formula; space group; system; theory; remark; result; experimental value
cubic Sr8RuRh3; Pm-3m; -; DFT-r2SCAN; -; "Poisson's ratio (Hill) 0.335; longitudinal sound speed in the polycrystalline material 3.244 km s⁻¹; transverse sound velocity vt of the polycrystalline aggregate 1.615 km s⁻¹; elastic Debye temperature θD 169.8 K"; -
Lu3O4Br; P4/mmm; -; rMS-RPBEl; -; hole effective mass (harmonic mean over directions) 1.179 m_0; -
rhombohedral MgY2GeO6; R-3; -; DFT-PBEsol; -; electron band mass 0.52 m_0; -
trigonal CrGa2Se4; P-3m1; on the lattice of CrGa2S4; rVV10; without LO-TO splitting; highest optical phonon frequency at Γ 292 cm⁻¹; -
rhombohedral Bi2S3; R-3c; +1.6% uniaxial strain along [0001]; DFT-HSE06; -; minimum optical phonon frequency ω_min at the Γ point (imaginary modes negative) 26.63 cm⁻¹; -
Mg2Zn2STe2Se; Pm; -; DFT (LDA); -; computed band gap 0.7 eV; -
hexagonal HfZr2; P-6m2; -; DFT-r2SCAN; -; "unit cell dimension a 5.023 Å; c-axis length 3.138 Å; crystallographic density Dx 8.743 g/cm3; ⟨dNN⟩ 2.979 Å"; -
monoclinic IrN2; P21/c; -; DFT-HSE06; -; computed direct band gap 1.844 eV; -
rhombohedral Sn3PbSi; R3m; -; r2SCAN+SOC; -; density of states N(E) averaged over approximately EF ± 0.2 eV 0.094 states/eV per atom; -
hexagonal NaBeAs; P63/mmc; -; DFT (LDA); -; computed direct band gap 1.498 eV; -
hexagonal SrPtZn; P-6m2; -; vdW-DF-C09; -; computed band gap 0.0 eV; -
cubic Cu3N; -; +2.4% biaxial strain in the (110) plane; MACE-MPA-0 (machine-learned potential); without LO-TO splitting; highest optical phonon frequency at Γ 608 cm⁻¹; Cu3N (cubic anti-ReO3, Pm-3m): highest zone-centre phonon 629.1 cm⁻¹ (film, FTIR reflectivity and transmissivity)